DFT results

lanthanum aluminium oxide in Imma, No. 74 by rVV10 => calculated electronic band gap 3.85 eV [measured: LaAlO3 (R-3c): band gap 5.6 eV (single crystal, optical measurement)]